Computed values

According to r2SCAN, La2AgIn in P4/mmm, no. 123 has a shear modulus G of 18.1 GPa, a modulus of elasticity in tension of 48.7 GPa, a Poisson's ratio ν of 0.34, a mass per unit volume of 7.08 g/cc, a bulk modulus under hydrostatic loading of 51.5 GPa and a universal anisotropy index (5G_V/GR + KV/KR − 6) of 1.6.
According to r2SCAN, Sc3Ni4Si4 in Immm, no. 71 has a shear modulus G of 102 GPa, a modulus of elasticity in tension of 249 GPa, a Poisson's ratio ν of 0.23, a mass per unit volume of 5.16 g/cc, a bulk modulus under hydrostatic loading of 151 GPa and a universal anisotropy index (5G_V/GR + KV/KR − 6) of 0.05.
According to r²SCAN+rVV10, NbS2 (niobium disulfide) in R-3m, no. 166 has a shear modulus G of 23.8 GPa, a modulus of elasticity in tension of 61.0 GPa, a Poisson's ratio ν of 0.28, a mass per unit volume of 4.35 g/cc, a bulk modulus under hydrostatic loading of 38.6 GPa and a universal anisotropy index (5G_V/GR + KV/KR − 6) of 8.4. Experiment gives NbS2 (3-layer polytype, R3m) a bulk modulus of 57 GPa (powder X-ray diffraction in a diamond anvil cell to 14 GPa). Experiment gives NbS2 (rhombohedral, R3m) a density of 4.4 g/cm³ (298 K).
At the r2SCAN level, Hf4RuZn3 in P4/mmm, no. 123 shows a shear modulus G of 65.0 GPa, a modulus of elasticity in tension of 169 GPa, a Poisson's ratio ν of 0.30, a mass per unit volume of 12 g/cc, a bulk modulus under hydrostatic loading of 142 GPa and a universal anisotropy index (5G_V/GR + KV/KR − 6) of 0.70.
At the r2SCAN level, Ba5PdAg2 in C2/c, no. 15 shows a shear modulus G of 6.6 GPa, a modulus of elasticity in tension of 17.5 GPa, a Poisson's ratio ν of 0.32, a mass per unit volume of 4.90 g/cc, a bulk modulus under hydrostatic loading of 15.9 GPa and a universal anisotropy index (5G_V/GR + KV/KR − 6) of 0.87.
At the r2SCAN level, Zr2AlGe in P21/m, no. 11 shows a shear modulus G of 75.4 GPa, a modulus of elasticity in tension of 188 GPa, a Poisson's ratio ν of 0.25, a mass per unit volume of 6.08 g/cc, a bulk modulus under hydrostatic loading of 124 GPa and a universal anisotropy index (5G_V/GR + KV/KR − 6) of 0.89.
At the r²SCAN+rVV10 level, BaSb2O4 in C2/m, no. 12 shows a shear modulus G of 9.2 GPa, a modulus of elasticity in tension of 24.5 GPa, a Poisson's ratio ν of 0.33, a mass per unit volume of 5.11 g/cc, a bulk modulus under hydrostatic loading of 20.3 GPa and a universal anisotropy index (5G_V/GR + KV/KR − 6) of 8.6.
At the r²SCAN+U level, ZnFeRhO4 in Imma, no. 74 shows a shear modulus G of 61.7 GPa, a modulus of elasticity in tension of 167 GPa, a Poisson's ratio ν of 0.36, a mass per unit volume of 6.29 g/cc, a bulk modulus under hydrostatic loading of 192 GPa and a universal anisotropy index (5G_V/GR + KV/KR − 6) of 0.19.